Calculated properties

wurtzite indium antimonide, (10-10) face, 8.1-Å-thick slab by HSE06 hybrid DFT -> ionization potential 4.98 eV [experiment: InSb (F-43m): ionisation energy = 4.8 eV (photoemission threshold)]
wurtzite mercury telluride, (11-20) face, 4.6-Å-thick slab by HSE06 hybrid DFT -> ionization potential 5.60 eV [experiment: HgTe (F-43m): ionisation energy = 5.5 eV (photoelectric threshold)]
As1 Ge1 P1 Zn1 (space group R3m), Al_Zn, dopant: Al, 25% by DFT (PBE) -> density of states within about 0.4 eV of the Fermi level 0.234 states/eV per atom
zinc telluride (ZnTe) (space group F-43m), (110) face, 13.1-Å-thick slab by HSE06@PBE -> ionization potential 5.68 eV [experiment: ionisation energy = 5.75 eV ((110) face)]
fluorite-type strontium fluoride, (111) face, 10.0-Å-thick slab by DFT (PBEsol) -> mean distance to the nearest neighbour 2.482 Å, distance between the film's outermost nuclei 8.280 Å, shortest distance between two atoms 2.479 Å
Bi2O2Se (space group I4/mmm), neutral Bi vacancy, 25-atom cell by DFT-LDA (remark: doubtful: the moment doesn't fit the electron count, so bands are partly filled on this k-mesh) -> net spin moment of the cell 1.444 μB, largest spin moment on one atom 0.269 μB
TiZrO4 (space group P21/c) by vdW-DF-cx (remark: doubtful: it includes the strain energy of another functional's geometry) -> energy of formation -3.37 eV per atom [experiment: TiZrO4 (Pbcn): formation enthalpy = -2024.1 kJ/mol (298 K)]
Hg1 Mg1 Te3 Zn1 (space group Imm2), (100) face, 4.5-Å-thick slab by DFT (PBEsol) -> ionization potential 5.29 eV
Al1 Pd1 Sc1 Zn1 (space group F-43m) by PET-OMAD-S (machine-learned potential) -> energy of formation -0.69 eV per atom
Br1 Mg2 P1 (space group P-6m2) by DFT (PBEsol) -> volume 24.2 Å³ per atom
ordered PbS₀.₂₅Se₀.₅Te₀.₂₅ (space group Pmmm) by DFT (PBE) -> energy of formation -0.50 eV per atom
YScO3 (space group R3c) by DFT (PBE) -> density 4.600 g/cm³, lattice constant a 5.591 Å, mean distance from Sc to its 6 nearest neighbours 2.148 Å [experiment: YScO3 (perovskite, Pnma): density = 4.931 g/cm³ (from unit-cell volume)]